DFT results

Formula & Symmetry & Case & Method & Remark & Result & observed \\
\hline
orthorhombic CoTeSe(010) surface & Pca21, #29 & - & PET-MAD, on structures that it relaxed and DFT didn't & on (010), O next to Co, H to Se & barrier to splitting gaseous H2O by a learned potential, which relaxed the structures 1.47 eV; barrier to splitting adsorbed H2O by a learned potential, which relaxed the structures 1.69 eV; transition-state energy for splitting H2O by a learned potential, which relaxed the structures 1.47 eV; energy of H2O's fragments side by side by a learned potential, which relaxed the structures 1.40 eV & - \\
monoclinic Mg11V10O21 & Cm, #8 & - & r²SCAN & - & shear modulus 115 GPa; Young's modulus 283 GPa & - \\
Zr5Pb3O & P63/mcm & - & r²SCAN & - & density 9.84 g/cm³; energy above competing phases 39 meV/atom; cohesive energy 5.32 eV/atom; states at Fermi level 0.60 per eV per atom & - \\
rhombohedral BN & R3m, #160 & - & r²SCAN & - & energy of formation -1.31 eV per atom & BN (hexagonal, P63/mmc): formation enthalpy = -59.97 kcal/mol (298 K, fluorine combustion calorimetry) \\
orthorhombic NaMoO3(130) surface & Cmcm, #63 & - & r²SCAN & - & work function 4.42 eV & - \\
InAlO3 & P63/mmc & - & the study of doping limits (r²SCAN, against HSE06's band edges) & - & p-type doping limit above the valence-band top 0.76 eV; n-type doping limit below the conduction-band bottom -0.65 eV & - \\
foordite SnNb2O6 & - & - & r²SCAN & - & electronic permittivity by r2SCAN 6.22 & - \\
tetragonal Ag2CuSbSe4 & I-42m, #121 & - & r²SCAN+rVV10 & - & shear modulus 14 GPa; Young's modulus 38 GPa & - \\
orthorhombic Mg5N2Te2(001) surface & Pbam, #55 & - & r²SCAN+rVV10 & - & surface energy 0.82 J/m² & - \\
monoclinic CoNbO4 & C2/m, #12 & - & r²SCAN & - & volume 11.7 Å³ per atom & volume = 11.76 Å³/atom (diffraction) \\
orthorhombic Zr3As2(013) surface & Pnma, #62 & - & r²SCAN & - & surface energy 1.38 J/m² & - \\
monoclinic Ca6Bi2S9 & C2/c, #15 & neutral S vacancy (V_S) & r²SCAN & - & change of the net moment by a vacancy 0.00 μB & - \\
tetragonal Cu2CdSi2P4 & I-4, #82 & - & r²SCAN+rVV10 & - & net moment 0.00 μB per atom & - \\
orthorhombic RbHfAsS & Pmmn, #59 & - & r²SCAN & - & density 5.02 g/cm³; cohesive energy 4.56 eV/atom; states at Fermi level 0.005 per eV per atom & - \\
trigonal Sr2CaF6(10-12) surface & P-3m1, #164 & - & r²SCAN+rVV10 & - & surface energy 0.52 J/m² & - \\
orthorhombic Ba2PbO4 & Pbam, #55 & - & GGA-PBEsol & - & energy of formation -2.02 eV per atom & - \\
CaPd6Bi & P-6m2 & - & r²SCAN & - & shear modulus 36 GPa; Young's modulus 99 GPa & - \\
LiCu3AlSbO6 & C2 & (010) surface & r²SCAN & may be polar & surface energy 1.11 J/m² & - \\
monoclinic CdAl2Te4 & Pc, #7 & - & HSE06 with spin-orbit coupling where it matters, at 300 K & - & density-of-states mass of the holes in HSE06 0.69 mₑ & - \\
monoclinic CaY4N4 & P2/m, #10 & - & GGA-PBEsol & - & density 5.09 g/cm³; energy above competing phases 87 meV/atom; states at Fermi level 0.23 per eV per atom & - \\
tetragonal CaCu2SiSe4 & I-42m, #121 & - & HSE06 with spin-orbit coupling & - & computed band gap 2.38 eV & - \\
monoclinic Si4B4O7N4H2 & C2, #5 & - & r²SCAN & - & bulk modulus 50 GPa & - \\
monoclinic Tl2Se2O7(100) surface & C2/c, #15 & - & r²SCAN+rVV10 & - & ionization potential 6.97 eV & - \\
Cu8HgCd15In7BS32 & P1 & - & HSE & - & energy of formation -0.65 eV per atom & - \\